DFT results

- Li₂LaSn (Fm3̄m): DFT-PBE bulk modulus B0 44 GPa
- CsSb₄F₁₃ (I4̄): DFT-PBEsol bulk modulus B0 19 GPa
- Nb6NiZn (Pm-3): PET-OMat-S (machine-learned potential) bulk modulus B0 160 GPa
- rock-salt ZrN (Fm-3m): DFT-PBEsol bulk modulus B0 271 GPa [expt.: bulk modulus = 248 GPa]
- 2H-Au: DFT-r2SCAN bulk modulus B0 151 GPa [expt.: Au (Fm-3m): bulk modulus = 166 GPa (approximate)]
- Ti₄CN₃ (Pm3̄m), at p = 7.5 GPa: DFT-r2SCAN bulk modulus B0 320 GPa
- ordered Ge₀.₅Sn₀.₅O (P4mm): vdW-DF-cx bulk modulus B0 43 GPa
- TlGaSSe (R3m): DFT-PBE bulk modulus B0 46 GPa
- PbTi₂HfO₆ (P4/mmm): DFT-PBE bulk modulus B0 162 GPa
- Al2AsSb (R3m): PET-MAD-S 1.6 (machine-learned potential) bulk modulus B0 58 GPa
- ZrSiS (P4/nmm): PBE+D3(BJ) bulk modulus B0 140 GPa [expt.: bulk modulus = 141 GPa (tetragonal PbFCl-type, high-pressure synchrotron XRD)]
- ordered Sn₀.₅Si₀.₅C (P3m1): DFT-PBEsol bulk modulus B0 170 GPa
- CoCu₂Al (R3̄m): PET-OMat-S (machine-learned potential) bulk modulus B0 139 GPa
- Ti6AlN7 (C2/m): GFN1-xTB (tight binding) bulk modulus B0 223 GPa
- In₃Li₅O₄ (C2/m): MACE-MPA-0 (machine-learned potential) (remark: doubtful: it relaxed to a cell whose proportions differ from the given one's by over 8%) bulk modulus B0 52 GPa
- zinc-blende SiGe (F-43m): DFT (LDA) bulk modulus B0 83 GPa
- Ba₃ZrSn₂O₉ (P4/mmm): SevenNet-0 (machine-learned potential) bulk modulus B0 142 GPa
- Hg7Se2Te5 (R3m): PET-OMat-S (machine-learned potential) bulk modulus B0 34 GPa
- Cd₃SSeTe (P3m1): Stillinger-Weber (force field) bulk modulus B0 50 GPa
- Sc₄YAlN₆ (C2): DFT-PBE bulk modulus B0 191 GPa
- ScIn₂AlN₄ (P3m1): PET-MAD-S 1.6 (machine-learned potential) bulk modulus B0 152 GPa
- Sn3Se2Te (P-3m1): SevenNet-0 (machine-learned potential) bulk modulus B0 40 GPa
- AgCuBr₂ (P3m1): DFT-PBEsol bulk modulus B0 43 GPa
- TaP (I4₁md): DFT-r2SCAN bulk modulus B0 215 GPa [expt.: bulk modulus = 225 GPa (synchrotron XRD in a diamond anvil cell)]